DFT results

According to DFT-HSE06, Cu2MoO4(SeO3) (P21/c) has a clamped-ion dielectric permittivity ε(∞) of 3.85, a RI of 1.96, a birefringence of 0.173, a normal-incidence reflectivity from ε∞ of 0.106 and an αel of 17.0 Å³ per formula unit.

At the DFT-r2SCAN level, Li₂CaHfF₈ (I-4) (at T = 300 K) shows a lattice thermal conductivity (kL) of 3.9 W/(m·K), a κL (isotopically pure) of 4.0 W/(m·K), a lattice thermal conductivity at a grain size of 100 nm of 2.8 W/(m·K), a lattice thermal diffusivity of 1.3 mm²/s, an isochoric volumetric heat capacity of 3.01 MJ/(m³ K) and a heat-capacity-weighted phonon–phonon linewidth in per cent of frequency of 2.7.

According to r2SCAN+rVV10, ZrTe₄ (P4/mcc) has a calculated band gap with SOC of 0.00 eV.

According to HSE06 with spin–orbit coupling, holes in ZnSe (Fm-3m) has an absolute Seebeck coefficient S(T = 900 K) at doping level N = 1e+18 cm⁻³ of 40 μV K⁻¹, an absolute Seebeck coefficient S(T = 900 K) at doping level N = 1e+19 cm⁻³ of 42 μV K⁻¹, an absolute Seebeck coefficient S(T = 900 K) at doping level N = 1e+20 cm⁻³ of 57 μV K⁻¹ and an absolute Seebeck coefficient S(T = 900 K) at doping level N = 1e+21 cm⁻³ of 120 μV K⁻¹.

In experiments on Lu2CdS4 (Fd-3m), the band gap is 2.5 eV (powder, 300 K, optical). At the DFT-r2SCAN level, Lu₂CdS₄ thiospinel shows a calculated energy gap of 1.56 eV.

At the HSE06 with spin–orbit coupling level, holes in Y4C7 (P21/c) shows an absolute Seebeck coefficient S(T = 900 K) at doping level N = 1e+18 cm⁻³ of 645 μV K⁻¹, an absolute Seebeck coefficient S(T = 900 K) at doping level N = 1e+19 cm⁻³ of 476 μV K⁻¹, an absolute Seebeck coefficient S(T = 900 K) at doping level N = 1e+20 cm⁻³ of 285 μV K⁻¹ and an absolute Seebeck coefficient S(T = 900 K) at doping level N = 1e+21 cm⁻³ of 125 μV K⁻¹.

According to DFT-r2SCAN, Pd₃B (Pnma) has a mean vibrational wavenumber of the Pd sublattice of 144 cm^-1 and a mean vibrational wavenumber of the B sublattice of 400 cm^-1.

According to r2SCAN+rVV10, pyrargyrite Ag3SbS3 (R3c) has a pressure derivative of the highest mode frequency of 0.3 cm-1/GPa, a Grueneisen coefficient of the highest-lying vibrational mode of 0.03, a minimum mode Grüneisen parameter for frequencies at or above 50 cm-1 of -0.02 and a K of 36 GPa.